First-principles data

| compound | space group | system | method | remark | volume [Å³ per atom] | expt. |
|---|---|---|---|---|---|---|
| Sn3CdO4 | No. 38 | - | rVV10 | - | 18.3 | - |
| CdHgZn2Se4 | No. 8 | under uniaxial strain of -2% in the [100] direction | PET-MAD-S 1.6+D3(BJ) (machine-learned potential) | - | 25.3 | - |
| MgZnSi2Sb3P | P1 | +1.6% uniaxial strain along [001] | PET-MAD-S 1.6+D3(BJ) (machine-learned potential) | - | 26.0 | - |
| Si | Ia-3 | -0.5% biaxial strain in the (111) plane | MS1 | - | 18.1 | unstrained Si (Ia-3): volume 18.26 Å³/atom (diffraction) |
| Nb3Mo | No. 225 | - | r²SCAN+SOC | - | 17.3 | - |
| lime (CaO) | - | - | r²SCAN | - | 13.8 | volume 13.92 Å³/atom (300 K, diffraction) |
| BaCaAu2Ag2 | P-3m1 | - | PET-OMAD-S (machine-learned potential) | - | 24.7 | - |
| MgAlIn2 | No. 119 | - | TM | - | 21.3 | - |
| Ca6PtAg | No. 38 | under uniaxial strain of +2.25% in the [010] direction | HSE06 | - | 33.4 | - |
| HfAg2 | No. 129 | under 5 GPa pressure | r²SCAN+SOC | - | 18.1 | - |
| Zr3Ag2AuAl3 | No. 189 | - | vdW-DF-cx | - | 18.5 | - |
| CsNa2F3 | No. 71 | - | r²SCAN+D3(BJ)-ATM | - | 17.0 | - |
| Sc6O | No. 162 | under uniaxial strain of -1.5% in the [0001] direction | HSE06 | - | 20.9 | - |
| RbAs | Cmcm | - | PET-OMat-S (machine-learned potential) | - | 35.7 | RbAs (P212121): volume 34.27 Å³/atom (diffraction) |
| LiTlCl2 | No. 63 | -1.5% equibiaxial strain in (010) | r²SCAN | - | 25.3 | - |
| SiC | No. 65 | under 6 GPa pressure | PET-MAD-S 1.6+D3(BJ) (machine-learned potential) | - | 13.3 | SiC (24-layer polytype, R3m) at ambient pressure: volume 10.37 Å³/atom (diffraction) |
| Zn3InO4 | No. 121 | - | SevenNet-0 (machine-learned potential) | - | 13.8 | - |
| gupeiite (Fe3Si) | - | under uniaxial strain of -3.6% in the [110] direction | rMS-RPBEl | - | 10.7 | unstrained Fe3Si (Fm-3m): volume 11.24 Å³/atom (diffraction) |
| MoC | Cmcm | at 8 GPa | HSE12 | - | 10.4 | - |
| LiAl2BiO6 | No. 146 | - | WC | - | 10.2 | - |
| NaAlPb2O6 | R3 | - | MACE-MPA-0 (machine-learned potential) | - | 12.8 | - |
| YInO3 | No. 194 | - | PBEsol | - | 14.0 | YInO3 (P63cm): volume 13.86 Å³/atom (diffraction) |
| Mg2Zn3Te5 | I-4m2 | +1.5% uniaxial strain along [110] | MACE-MPA-0 (machine-learned potential) | - | 31.8 | - |
| Ta2Pd5RuSi4 | I4/mmm | - | HISS | - | 14.1 | - |
| Y2InS | No. 166 | - | HSE06 | - | 24.9 | - |
| Cs2ScLuS4 | P-3m1 | - | PBEsol | - | 25.7 | - |
| Sn9Si | No. 82 | - | r²SCAN | - | 33.5 | - |
| wurtzite-derived Mg2PN3 | - | - | N12 | - | 10.5 | volume 10.87 Å³/atom (diffraction) |
| MgCdZn3S5 | R3m | -2% biaxial strain in the (0001) plane | PET-OMat-S (machine-learned potential) | - | 21.3 | - |
| AgSnGaF6 | No. 149 | under 15 GPa pressure | AM05 | - | 12.5 | - |
| Ru2FePd5 | No. 139 | - | r²SCAN | not the ground state; doubtful | 14.4 | - |
| HfTa2C2 | No. 71 | - | r²SCAN+D3(BJ) | - | 13.5 | - |